DFT results

Ca6N3I2F in P-3m1 by r2SCAN -> calculated band gap 2.45 eV
V2OF5 in P1 by r2SCAN+U -> largest atomic magnetic moment 1.45 μB, magnetic polarization J 0.35 T, E(lowest non-FM order) − E(FM) 2 meV per magnetic atom
InSbSe2 in R-3m by r2SCAN+rVV10 -> elastic shear modulus 24 GPa, tensile modulus 61 GPa
intermetallic Pr3Co3Ga in Cmcm by r2SCAN (remark: 4f moments left out) -> largest atomic magnetic moment 1.55 μB, magnetic polarization J 0.00 T, absolute spin polarisation at the Fermi level 0.00 %, E(lowest non-FM order) − E(FM) -28 meV per magnetic atom
calcium phosphide CaP in P-62m by r2SCAN -> mean atomic volume 24.1 Å³/atom
SrAuAl6 in P4/mmm by OFR2 -> formation energy from the elements -0.34 eV/atom
strontium chromium oxide Sr4Cr3O9 in C2, element: Cr by PBEsol+U+V (U and V by linear response) -> maximum local magnetic moment (PBEsol+U+V) 2.41 μB
intermetallic Cu13Ga2 (112) in P-1 by r2SCAN -> work function Φ 4.85 eV
Sr4Sb2O in I4/mmm by r2SCAN+rVV10 -> elastic shear modulus 17 GPa, tensile modulus 45 GPa
intermetallic Mn4Co5Ga in R-3m by r2SCAN -> elastic shear modulus 98 GPa, tensile modulus 248 GPa
ordered InAs0.875P0.125 in F-43m by r2SCAN+rVV10 -> density ρ 5.51 g cm⁻³, formation energy with respect to competing phases 2 meV atom⁻¹, cohesive energy (E_coh) 3.24 eV/atom
strontium magnesium molybdenum oxide Sr2MgMoO6 in Fm-3m, NM calculation by r2SCAN -> mean atomic volume 12.3 Å³/atom; vs expt.: Sr2MgMoO6 (P-1): volume 12.29 Å³/atom (diffraction)
thorium cobalt hydride ThCo2H6 in P6/mmm, (20-21) face by r2SCAN -> surface energy 1.25 J m⁻²
zinc tungsten oxide ZnWO4 in P2/c by the RPA on the volume (on r2SCAN's orbitals) -> RPA atomic volume 11.03 Å³/atom; vs expt.: volume 11.03 Å³/atom (diffraction)
FeLi3Si2O7 (10-1) in P21 by r2SCAN -> surface energy 0.71 J m⁻²
TiP2 in Pnma, compare: mixture by PBEsol against the same mixture relaxed again -> PBEsol decomposition energy ΔE_decomp (compound minus competing-phase mixture) -111 meV atom⁻¹